{"compound": "In6P2As3Sb", "space_group": "P3m1, trigonal", "method": "PET-OMat-S (machine-learned potential)", "cell volume per atom [Å³ per atom]": 23.8}
{"compound": "SnCdS2", "space_group": "P4/mmm, tetragonal", "method": "PET-OMAD-S (machine-learned potential)", "min. optical phonon freq. at Γ (imag. as negative) [cm⁻¹]": 51.93}
{"compound": "FeTeSe", "space_group": "Pmn21, orthorhombic", "system": "+1.5% uniaxial strain along [010], other dimensions held", "method": "B3LYP", "calculated minimum vertical band gap [eV]": 1.849}
{"compound": "CsCl-type RuSi", "system": "-1.5% biaxial strain in the (110) plane", "method": "r2SCAN", "remark": "without LO-TO splitting", "highest optical phonon frequency at Γ [cm⁻¹]": 284}
{"compound": "Ga4C", "space_group": "P-43m, cubic", "system": "at 8 GPa", "method": "LDA+SOC", "calculated band gap E_g [eV]": 0.00}
{"compound": "Sn2GeSi", "space_group": "P3m1, trigonal", "system": "+1% uniaxial strain along [0001]", "method": "PBE", "a-axis lattice constant [Å]": 4.278, "cell parameter along the c axis [Å]": 7.315, "ρ [g/cm3]": 4.843, "mean nearest-neighbor separation [Å]": 2.620, "shortest center-to-vertex distance in the Ge coordination polyhedron [Å]": 2.567, "d_max from Ge to its first coordination shell [Å]": 2.708}
{"compound": "Pb2SnZrO6", "space_group": "Fm-3m, cubic", "method": "mBJ", "calculated minimum vertical band gap [eV]": 3.696}
{"compound": "Cd4HgSe2Te3", "space_group": "Imm2, orthorhombic", "system": "-1% biaxial strain in the (100) plane", "method": "r2SCAN", "cell volume per atom [Å³ per atom]": 32.4}
{"compound": "CaF2", "space_group": "P42/mnm", "method": "PBE", "remark": "without LO-TO splitting", "highest optical phonon frequency at Γ [cm⁻¹]": 413, "observed": "CaF2 (fluorite, Fm-3m): highest zone-centre phonon = 320 cm⁻¹ (Raman spectroscopy)"}
{"compound": "HfSnPtSe6", "space_group": "P3m1", "system": "+1% uniaxial strain along [1-100]", "method": "PBE+D3(BJ)", "calculated band gap E_g [eV]": 0.00}
{"compound": "Mg2CdZn2Se5", "space_group": "Imm2", "method": "MACE-MPA-0 (machine-learned potential)", "polycrystalline shear modulus in the Voigt-Reuss-Hill approximation [GPa]": 18.99, "Hill-averaged Young's modulus [GPa]": 50.32, "ν_H": 0.325, "polycrystalline longitudinal sound velocity [km/s]": 4.110, "polycrystalline shear wave velocity [km/s]": 2.093, "θ_D from the mean sound velocity [K]": 234.8}
{"compound": "ScGaN2", "space_group": "P3m1, trigonal", "method": "HSE06", "calculated minimum vertical band gap [eV]": 3.250}
{"compound": "Sn2Si2SO7", "space_group": "Cm, monoclinic", "method": "r2SCAN", "cell volume per atom [Å³ per atom]": 12.8}
{"compound": "zinc-blende SnGe", "method": "r2SCAN", "ρ [g/cm3]": 5.526, "mean nearest-neighbor separation [Å]": 2.653, "a-axis lattice constant [Å]": 6.127, "mean Sn-site bond distance (CN = 4) [Å]": 2.653}
{"compound": "TiCo2PtSi4", "space_group": "Pm, monoclinic", "system": "-3% uniaxial strain along [100]", "method": "PBE", "a-axis lattice constant [Å]": 5.343, "unit cell dimension b [Å]": 3.372, "cell parameter along the c axis [Å]": 6.068, "ρ [g/cm3]": 7.188, "mean nearest-neighbor separation [Å]": 2.345, "shortest center-to-vertex distance in the Pt coordination polyhedron [Å]": 2.432}
{"compound": "T′-La2PdO4", "space_group": "I4/mmm, tetragonal", "method": "PET-OMat-S (machine-learned potential)", "cell volume per atom [Å³ per atom]": 15.1, "observed": "volume = 14.82 Å³/atom (diffraction)"}
{"compound": "Ag5CuIn2", "space_group": "Pm, monoclinic", "method": "PBEsol", "DOS within ~0.2 eV of E_F [states/eV per atom]": 0.317}
{"compound": "Ag3Cu3Al2", "space_group": "R-3m, rhombohedral", "method": "r2SCAN", "formation energy per atom [eV atom⁻¹]": -0.04}
{"compound": "NiCoF2Cl2", "space_group": "Cmmm, orthorhombic", "method": "PBEsol", "formation energy per atom [eV atom⁻¹]": -1.17}
{"compound": "CdSnSb2", "space_group": "R3m, rhombohedral", "system": "+0.75% uniaxial strain along [1-100]", "method": "PBEsol", "DOS within ~0.2 eV of E_F [states/eV per atom]": 0.217, "mean carrier speed at the Fermi energy [10⁵ m/s]": 4.593, "strain energy [meV atom⁻¹]": 0.242, "applied uniaxial stress (σ > 0 for tension) [GPa]": 0.277}
{"compound": "Sn7Si3", "space_group": "Imm2", "system": "+2% biaxial strain in the (001) plane", "method": "PBEsol", "cell volume per atom [Å³ per atom]": 24.3}
{"compound": "CdZn4S5", "space_group": "P3m1", "method": "PBE", "hole conductivity effective mass (directional harmonic mean) [m₀]": 0.642}
{"compound": "Ni2InSb", "space_group": "Fm-3m", "method": "MACE-MPA-0 (machine-learned potential)", "formation energy per atom [eV atom⁻¹]": 0.03}
{"compound": "cubic perovskite CaNbO3", "method": "MACE-MPA-0 (machine-learned potential)", "cell volume per atom [Å³ per atom]": 13.2}
{"compound": "VHf2IrO8", "space_group": "Imm2", "system": "at 10 GPa", "method": "r2SCAN", "a-axis lattice constant [Å]": 6.608, "unit cell dimension b [Å]": 6.541, "ρ [g/cm3]": 9.223, "mean nearest-neighbor separation [Å]": 1.927, "mean Hf-site bond distance (CN = 6) [Å]": 2.050}
{"compound": "Zn3Se2S", "space_group": "Cmc21, orthorhombic", "method": "r2SCAN", "ρ [g/cm3]": 4.929, "mean nearest-neighbor separation [Å]": 2.377, "a-axis lattice constant [Å]": 11.81, "unit cell dimension b [Å]": 6.816, "cell parameter along the c axis [Å]": 6.463, "mean Se-site bond distance (CN = 4) [Å]": 2.453}
{"compound": "PtCu5Al2", "space_group": "R-3m", "method": "r2SCAN", "a-axis lattice constant [Å]": 4.142, "cell parameter along the c axis [Å]": 20.32, "ρ [g/cm3]": 9.352, "mean nearest-neighbor separation [Å]": 2.474, "shortest center-to-vertex distance in the Al coordination polyhedron [Å]": 2.476, "d_max from Al to its first coordination shell [Å]": 2.978}
{"compound": "Mg3CdN2I2", "space_group": "Cmm2, orthorhombic", "system": "+2.4% uniaxial strain along [010]", "method": "PET-OMat-S (machine-learned potential)", "strain energy [meV atom⁻¹]": 3.951, "applied uniaxial stress (σ > 0 for tension) [GPa]": 2.280}
{"compound": "Si2P2O", "space_group": "Cmc21", "system": "-1% biaxial strain in the (001) plane", "method": "HSE06", "calculated minimum vertical band gap [eV]": 2.422}
{"compound": "Pb3S2Se", "space_group": "I4/mmm, tetragonal", "system": "+0.5% uniaxial strain along [001]", "method": "PBEsol", "strain energy [meV atom⁻¹]": 0.290, "applied uniaxial stress (σ > 0 for tension) [GPa]": 0.686}
{"compound": "beta-Sn3N4", "method": "PBE+D3(BJ)", "remark": "doubtful: it includes the strain energy of another functional's geometry", "formation energy per atom [eV atom⁻¹]": 0.23}
{"compound": "PtSe2", "system": "two-dimensional (2D) nanosheet, +4% uniaxial strain in its plane, at right angles to a shortest lattice vector, other dimensions held", "method": "GLLB-SC", "calculated minimum vertical band gap [eV]": 1.929}